orthorhombic C4NbScZr2 (space group No. 74)
functional: DFT-r2SCAN
computed band gap: 0.0 eV

hexagonal Cl3CsNb (space group No. 194)
functional: DFT (LDA)
remark: doubtful: a missing or small moment may come from starting with too little spin, or none
computed band gap: 0.0 eV

rhombohedral ordered Cd0.5Zn0.5Te (space group No. 160)
functional: vdW-DF-cx+U
computed band gap: 0.8 eV

cubic HfO6Pb2Sr (space group No. 216)
functional: DFT-PBEsol
computed band gap: 2.7 eV

tetragonal C2Ge2PbSi3 (space group No. 115), lattice parameters set to SnSi3C2Ge2 values
functional: GFN1-xTB (tight binding)
computed band gap: 0.0 eV

rhombohedral F6MoNi (space group No. 148), uniaxial strain ε = -1.2% along [0001]
functional: M06-SX
computed band gap: 2.9 eV

tetragonal NaNbO6W (space group No. 113)
functional: DD-RSH-CAM
computed band gap: 4.9 eV

orthorhombic Cu2O3Sr (space group No. 59), pressurized to 10 GPa
functional: DFT-PBEsol
computed band gap: 0.0 eV

monoclinic I4LiY (space group No. 12)
functional: HSE06+D3
computed band gap: 2.3 eV

monoclinic CoMo2Ru4W (space group No. 12), pressurized to 5 GPa
functional: DFT-PBEsol
computed band gap: 0.0 eV

orthorhombic As4Ga2MgSi (space group No. 42)
functional: DFT-HSE06
computed band gap: 1.6 eV

rhombohedral HgMg5SSe5 (space group No. 146)
functional: DFT-HSE06
computed band gap: 2.8 eV

monoclinic AsLi3SSe3 (space group No. 8)
functional: DFT-r2SCAN
remark: doubtful: a label or description may not fit the structure that was computed
computed band gap: 1.9 eV

monoclinic AsCoS (space group No. 10)
functional: revTPSS
computed band gap: 0.0 eV
experimental value: AsCoS (cobaltite, Pca21): band gap = 0.75 eV (298 K)

orthorhombic ordered Zn0.5Cd0.5S0.25Se0.5Te0.25 (space group No. 38)
functional: DFT-HSE06
computed band gap: 1.4 eV

C4H11NO2Se (space group Pmn21)
functional: rVV10
computed band gap: 3.2 eV

tetragonal Li5Sc4Zr (space group No. 123)
functional: HSE12s
computed band gap: 0.0 eV

tetragonal O4Pb2Sn (space group No. 139), pressurized to 3 GPa
functional: DFT-r2SCAN
computed band gap: 2.5 eV

Sc4SbTe3S (space group Cm)
functional: DFT-HSE06
computed band gap: 0.0 eV

AgF, atomically thin sheet, biaxially strained in plane by +1%
functional: DFT-HSE06
computed band gap: 1.8 eV

rhombohedral Cs4CuRbSb2 (space group No. 166), uniaxial strain ε = +1% along [1-100]
functional: GLLB-SC
computed band gap: 2.2 eV

monoclinic H4Pb (space group No. 15), pressurized to 1 GPa
functional: HSE06+D3
computed band gap: 5.1 eV

trigonal AlLa3O9Y2 (space group No. 156), lattice parameters set to La3Y2ScO9 values
functional: M11
computed band gap: 9.6 eV

monoclinic Cs2HKO8S2 (space group No. 12)
functional: DFT-HSE06
computed band gap: 7.1 eV

tetragonal O4Pb3 (space group No. 135), uniaxial strain ε = -3.6% along [110]
functional: DFT-PBEsol
computed band gap: 1.1 eV
experimental value: unstrained O4Pb3 (red lead, P42/mbc): band gap = 2.25 eV

Sr2Nb2O7 (space group Cmc21), -1% uniaxial strain along [100]
functional: DFT-HSE06
computed band gap: 4.2 eV
experimental value: Sr2Nb2O7 (Cmc21): optical gap = 3.87 eV (at an unstated temperature, by diffuse reflectance, on a powder)

Fe7Ni (space group Fm-3m)
functional: HSE12s
remark: not the ground state
computed band gap: 0.0 eV

trigonal Au2Sb2Sn (space group No. 156)
functional: MS0
computed band gap: 0.0 eV

orthorhombic Co3Ni2PtW2 (space group No. 25), uniaxial strain ε = -1.5% along [001]
functional: DFT-HSE06
computed band gap: 0.0 eV

cubic Co2GaGe (space group No. 225), uniaxial strain ε = +0.75% along [111]
functional: PBEsol+SOC
computed band gap: 0.0 eV

CuAu-ordered CuInS2 (space group No. 115)
functional: DFT-HSE06
computed band gap: 1.3 eV
experimental value: CuInS2 (chalcopyrite, I-42d): band gap = 1.55 eV (single crystal, optical absorption)

rhombohedral AlLaS3 (space group No. 167), +3% strain along [1-100], no Poisson relaxation
functional: optB88-vdW
remark: doubtful: the cells may differ in a second way, such as a distortion that only some of them made, so their differences needn't come from the stated change
computed band gap: 1.3 eV